{"compound": "LaInCdTeSe2", "space_group": "Pm", "method": "DD-r2SCANH", "calculated band gap [eV]": 2.06}
{"compound": "CsCl-type TiRu", "method": "PBEsol+SOC", "calculated band gap [eV]": 0.00, "measured": "band gap 0 eV (B2, a metal, no gap)"}
{"compound": "InCuSnS3", "space_group": "Ama2", "method": "optB88-vdW", "calculated band gap [eV]": 0.71}
{"compound": "AuBiOSe", "space_group": "P4/nmm", "method": "GGA-PBEsol", "calculated band gap [eV]": 0.00}
{"compound": "6R-TaS2", "space_group": "R3m", "system": "-4.5% biaxial strain in the (0001) plane", "method": "DFT-LDA", "calculated band gap [eV]": 0.00}
{"compound": "cubic Ba2UMnS6", "space_group": "Fm-3m, cubic", "system": "+1% uniaxial deformation along [110]", "method": "HSE", "calculated band gap [eV]": 1.30}
{"compound": "monoclinic Pb3ZnSe3Te", "space_group": "Pm, monoclinic", "method": "HISS", "calculated band gap [eV]": 1.44}
{"compound": "tetragonal Sr2RhCdN", "space_group": "P4/mmm, tetragonal", "system": "+1% uniaxial deformation along [001]", "method": "HSE", "calculated band gap [eV]": 0.00}
{"compound": "trigonal TaW4MoAs6", "space_group": "P3m1, trigonal", "system": "-1.6% uniaxial deformation along [0001]", "method": "r²SCAN", "calculated band gap [eV]": 0.00}
{"compound": "cubic TiRhCoPb", "space_group": "F-43m, cubic", "method": "HISS", "remark": "not the ground state", "calculated band gap [eV]": 0.00}
{"compound": "monoclinic SrBi2O4", "space_group": "C2/m, monoclinic", "system": "P = 2 GPa", "method": "r2SCAN+D3(BJ)", "calculated band gap [eV]": 2.93}
{"compound": "monoclinic Y4SSe5", "space_group": "C2/m, monoclinic", "method": "HSE", "calculated band gap [eV]": 0.98}
{"compound": "orthorhombic BaTiAs2", "space_group": "Cmcm, orthorhombic", "method": "WC", "calculated band gap [eV]": 0.00}
{"compound": "rhombohedral Ba2TlNbO6", "space_group": "R-3, rhombohedral", "method": "r²SCAN", "calculated band gap [eV]": 2.66}
{"compound": "cubic NaCaAs", "space_group": "F-43m, cubic", "system": "constrained to the NaCaP lattice", "method": "HSE", "calculated band gap [eV]": 2.48}
{"compound": "Mg4Zn3CdS8", "space_group": "C2", "method": "DFT-LDA", "calculated band gap [eV]": 2.30}
{"compound": "B2 PdIn", "system": "+3.6% (110) biaxial strain, out-of-plane dimension fixed", "method": "HSE", "calculated band gap [eV]": 0.00, "measured": "unstrained PdIn (B2, Pm-3m): band gap 0 eV (a metal, no gap)"}
{"compound": "rhombohedral InBiS2", "space_group": "R-3m, rhombohedral", "system": "biaxially strained by +2.4% in the (0001) plane", "method": "r2SCAN+rVV10", "calculated band gap [eV]": 0.00}
{"compound": "Cd3N2", "space_group": "P-3m1", "method": "HSE12s", "calculated band gap [eV]": 0.00}
{"compound": "tetragonal La5Cu4Al", "space_group": "P4/mmm, tetragonal", "method": "HSE", "calculated band gap [eV]": 0.00}
{"compound": "orthorhombic KCO2H", "space_group": "Cmcm, orthorhombic", "method": "r2SCANh", "calculated band gap [eV]": 5.79}
{"compound": "monoclinic C14H8S2", "space_group": "P21/c, monoclinic", "method": "B3PW91", "calculated band gap [eV]": 3.92, "measured": "optical gap 3.25 eV (powder, absorption edge in diffuse reflectance)"}
{"compound": "monoclinic MgCd3TeSe3", "space_group": "Cm, monoclinic", "method": "mBEEF", "calculated band gap [eV]": 1.39}
{"compound": "rhombohedral LaAlH6", "space_group": "R-3m, rhombohedral", "method": "HSE", "calculated band gap [eV]": 1.04}
{"compound": "cubic double perovskite Ba2ZnWO6", "system": "constrained to the Sr2ZnWO6 lattice", "method": "PBE0@PBE", "calculated band gap [eV]": 5.53}
{"compound": "monoclinic AlSiTe3", "space_group": "C2/m, monoclinic", "method": "HSE06+D3(BJ)", "calculated band gap [eV]": 1.70}
{"compound": "monoclinic C6H5NO3", "space_group": "P21/m, monoclinic", "system": "P = 4 GPa", "method": "CAM-B3LYP", "calculated band gap [eV]": 6.36}
{"compound": "rhombohedral V3CoGaTe8", "space_group": "R3m, rhombohedral", "method": "vdW-DF-C09", "calculated band gap [eV]": 0.00}
{"compound": "orthorhombic Sc2S2Se", "space_group": "Immm, orthorhombic", "system": "+1.5% shear deformation between [001] and [100]", "method": "HSE", "calculated band gap [eV]": 2.16}
{"compound": "rhombohedral InGa6As7", "space_group": "R3m, rhombohedral", "system": "-2.4% (0001) biaxial strain, out-of-plane dimension fixed", "method": "HSE", "calculated band gap [eV]": 1.16}
{"compound": "tetragonal Sr2CuGaO3S", "space_group": "P4/nmm, tetragonal", "system": "+3.6% shear deformation between [001] and [110]", "method": "HSE", "calculated band gap [eV]": 2.03, "measured": "unstrained Sr2CuGaO3S (P4/nmm): band gap 2.43 eV (powder, diffuse reflectance)"}
{"compound": "Cs4KCuO2S", "space_group": "P4/mmm", "method": "GW (G0W0 from r2SCAN)", "calculated band gap [eV]": 2.05}